Computed values

Au$_2$ZnSiS$_2$Te$_2$ (space group C2, no. 5)
functional: PET-MAD-S 1.6 (machine-learned potential)
bulk modulus: 39 GPa

Sc2AsBi (space group P4/mmm)
functional: LDA
volume: 22.3 Å³/atom

Ba$_2$NiCu$_3$Si$_2$ (space group P3m1, no. 156)
functional: GGA-PBEsol
density of states within about 0.2 eV of the Fermi level: 0.422 states/eV per atom
shear modulus (Hill average): 28.72 GPa
Young's modulus (Hill average): 75.63 GPa
elastic constant C11: 156.9 GPa
elastic constant C12: 57.91 GPa
elastic constant C13: 25.81 GPa

Sr2Pd4As3 (space group I-4m2)
functional: PET-OMat-S (machine-learned potential)
remark: without LO-TO splitting
highest zone-center phonon: 241 cm-1

BeZnPb2As4 (space group Ama2)
functional: PET-MAD-S 1.6 (machine-learned potential)
transverse speed of sound in a polycrystal: 2.228 km/s
elastic Debye temperature: 252.0 K

Nb$_2$FeIr$_3$ (space group Cmmm, no. 65)
functional: GGA-PBEsol
formation energy: -0.49 eV/atom

Co$_2$AuSn (space group P4/mmm, no. 123)
functional: LDA (VWN)
theoretical band gap: 0.00 eV

Ru$_3$Ni$_3$Ge$_2$Si$_2$ (space group Cm, no. 8)
functional: r²SCAN
volume: 13.7 Å³/atom

La$_3$Pd$_4$Hg$_4$ (space group Immm, no. 71)
functional: HSE06
formation energy: -0.78 eV/atom

BaRa$_2$Ga$_3$Si$_3$H$_3$ (space group R3, no. 146), in the BaRa$_2$Al$_3$Si$_3$H$_3$ lattice
functional: HSE06
theoretical smallest direct gap: 1.415 eV

W$_2$MoCo$_3$ (space group Pmm2, no. 25), under an applied pressure of 6 GPa
functional: MS-B86bl
density of states within about 0.2 eV of the Fermi level: 1.085 states/eV per atom

CdSe (cadmium(II) selenide) (space group P4$_2$/mnm, no. 136), biaxially strained by +3% in the (100) plane
functional: r²SCAN
volume: 30.2 Å³/atom
measured: unstrained CdSe (P63mc): volume 28.05 Å³/atom (diffraction)

Ba$_2$ZrGeO$_6$ (space group P4/mmm, no. 123)
functional: revTPSS
onset of strong absorption (10 per μm): 4.265 eV
reflectance at 589 nm: 15.41 %
refractive index at 589 nm: 2.292
extinction coefficient at 589 nm: 0.000
refractive index at 193 nm: 2.063
extinction coefficient at 193 nm: 0.900

Ta$_2$Re$_2$STe$_7$ (space group P3m1, no. 156), in the V$_2$Re$_2$STe$_7$ lattice
functional: GGA-PBEsol
magnetic moment: 0.05 μB/atom

Y$_2$ScInN$_4$ (space group C2, no. 5)
functional: GW (G0W0@HSE06)
theoretical band gap: 1.85 eV

GeSi$_4$ (space group I4$_1$/amd, no. 141)
functional: PET-MAD-S 1.6 (machine-learned potential)
volume: 20.6 Å³/atom

TiVO$_4$ (space group C2/m, no. 12)
functional: r²SCAN
remark: doubtful
hole mass (harmonic mean over directions): 4.068 m_e

MoS$_2$ (molybdenum(IV) sulfide) (space group C2/m, no. 12)
functional: RPA@r2SCAN
formation energy: -0.84 eV/atom
measured: MoS2 (molybdenite, P63/mmc): formation enthalpy -271.8 kJ/mol (298.15 K)

AgSb$_2$F$_{12}$ (silver(II) hexafluoroantimonate) (space group P$\bar{1}$, no. 2), biaxially strained by -1.6% in the (001) plane
functional: r2SCAN+D3(BJ)
energy relative to the unstrained cell: 0.923 meV/atom
mean in-plane stress, positive in tension: -0.600 GPa

MnPd$_5$Sb (space group P4/mmm, no. 123)
functional: LDA
formation energy: -0.26 eV/atom

ZrNb₂ReS₈ (space group P3m1, no. 156), +2.25% shear strain between [1-100] and [11-20]
functional: v2-sregTM
density of states within about 0.4 eV of the Fermi level: 0.579 states/eV per atom

Rh$_5$Al$_3$ (space group Cmmm, no. 65), biaxially strained by -1% in the (010) plane
functional: CHGNet 0.3.0 (machine-learned potential)
energy relative to the unstrained cell: 1.907 meV/atom
mean in-plane stress, positive in tension: -2.157 GPa

WFe3Si2 (space group P4/mmm), at 6 GPa
functional: PBEsol+DMFT
largest lasting moment of a d shell in the paramagnet: 0.116 μB
largest instantaneous moment of a d shell: 1.634 μB
mass enhancement of the quasiparticles: 1.242

CuMoO$_4$ (cupric molybdate) (space group Cmcm, no. 63), ε_[100] = +1.6%, uniaxial
functional: r²SCAN
volume: 12.8 Å³/atom
measured: unstrained CuMoO4 (P-1): volume 11.13 Å³/atom (diffraction)